Computed values

CaCu2S2 (P-3m1)
functional: r2SCAN+rVV10
cell volume per atom: 16.9 A^3/atom

CsLi2VO4 (Imm2)
functional: DFT-r2SCAN
cell volume per atom: 18.3 A^3/atom

ThCr2Si2-type Co2LaSi2
functional: DFT-r2SCAN
cell volume per atom: 16.2 A^3/atom
measured: volume = 16.27 Å³/atom (diffraction)

seligmannite AsCuPbS3
functional: r2SCAN+rVV10
cell volume per atom: 22.5 A^3/atom
measured: volume = 22.44 Å³/atom (diffraction)

Hf4Mo9Re3Y2 (P-3m1, #164)
functional: DFT-PBE
cell volume per atom: 18.4 A^3/atom

Br3CsCu (C2221, #20)
functional: r2SCAN+rVV10
cell volume per atom: 29.7 A^3/atom
measured: volume = 30.98 Å³/atom (diffraction)

ClOTl (Aem2, #39)
functional: r2SCAN+rVV10
cell volume per atom: 22.7 A^3/atom

MgCuAl (Imma)
functional: DFT-r2SCAN
cell volume per atom: 15.5 A^3/atom

AsLi (P21/c, #14)
functional: DFT-r2SCAN
cell volume per atom: 18.1 A^3/atom
measured: volume = 18.01 Å³/atom (diffraction)

Au3BiIn (Cc, #9)
functional: r2SCAN+rVV10
cell volume per atom: 22.3 A^3/atom

CuSe2Y (C2/m, #12)
functional: DFT-r2SCAN
cell volume per atom: 23.2 A^3/atom

La3Si2 (P4/mbm, #127)
functional: DFT-PBE
cell volume per atom: 28.0 A^3/atom

AgIrLa2 (Fm-3m, #225)
functional: DFT-PBE
cell volume per atom: 25.2 A^3/atom

RbMgF3 (P63/mmc)
functional: DFT-r2SCAN
cell volume per atom: 15.9 A^3/atom

NiAs-type ScTe
functional: r2SCAN+rVV10
cell volume per atom: 25.3 A^3/atom

CuTe2Y (Pnma, #62)
functional: DFT-r2SCAN
cell volume per atom: 28.4 A^3/atom